crystal; space group; case; theory; result; experiment
cubic ordered Al₀.₂₅In₀.₇₅P; P-43m; -3% strain along [111], no Poisson relaxation; r2SCAN meta-GGA; "lowest Γ-point phonon frequency excluding acoustic modes (imaginary reported as negative) 66.55 cm^-1; mean electronic dielectric constant ε_∞ 8.795; long-wavelength index of refraction (isotropic average) 2.966"; -
Cu2CdSiSSe3; Cm; -; r²SCAN+rVV10; mean atomic volume 21.2 A^3/atom; -
PdRuF6; R-3; -; r2SCAN meta-GGA; largest on-site spin moment 1.400 Bohr magnetons; -
hexagonal strontium copper silicide (SrCuSi); P6₃/mmc; -; PET-MAD-S 1.6 (machine-learned potential); mean atomic volume 22.7 A^3/atom; -
tetragonal ordered AlP₀.₈Sb₀.₂; I-4; -1.5% equibiaxial strain in (001); DFT (PBEsol); "lowest Γ-point phonon frequency excluding acoustic modes (imaginary reported as negative) 110.4 cm^-1; directionally averaged lattice thermal conductivity κ_L at 300 K 24.30 W/(m·K); phonon thermal conductivity perpendicular to the c-axis at 300 K 24.43 W/(m·K); c-axis lattice thermal conductivity at 300 K 24.05 W/(m·K); average κ_L at 300 K (isotopically pure) 24.52 W/(m·K)"; -
LT-Mo₂ZrO₈; -; under uniaxial strain of +2% in the [010] direction; r²SCAN+D3(BJ)-ATM; "lowest Γ-point phonon frequency excluding acoustic modes (imaginary reported as negative) 30.59 cm^-1; mean electronic dielectric constant ε_∞ 3.447; long-wavelength index of refraction (isotropic average) 1.857"; -
rhombohedral Lu₂SiSe; R-3m; -; DFT (PBEsol); "lowest Γ-point phonon frequency excluding acoustic modes (imaginary reported as negative) 98.26 cm^-1; ab-plane electron-phonon resistivity at 300 K 23.80 μΩ-cm; phonon resistivity ρ_ph parallel to c at T = 300 K 34.08 μΩ-cm; EPC constant λ 0.175; electronic mean free path ℓ at 300 K 14.02 nm"; -
monoclinic ordered Mg₀.₂₅Cd₀.₇₅Se; C2/m; -; r2SCAN meta-GGA; calculated lowest direct band-gap energy E_dir 0.574 eV; -
Zr2GaSi2; C2/c; -; PET-OMat-S (machine-learned potential); bulk elastic modulus 118 GPa; -
tetragonal Ti₄Y₄Si₃Ge; I4mm; -; vdW-DF3-opt1; mean atomic volume 20.1 A^3/atom; -
Ni2In-type GaPtMn; -; -; r²SCAN+SOC; magnetic moment 1.35 μB per atom; saturation moment per atom = 1.05 μB (Ni2In type, powder, magnetometry)
monoclinic GaInSb₂Se₂; Pm; -; PET-OMAD-S+D3(BJ) (machine-learned potential); "highest Γ-point phonon frequency of the simulation cell 247.4 cm^-1; InSbSe–GaSbSe mixing energy (Pm endmembers as reference) 7.593 meV/atom"; -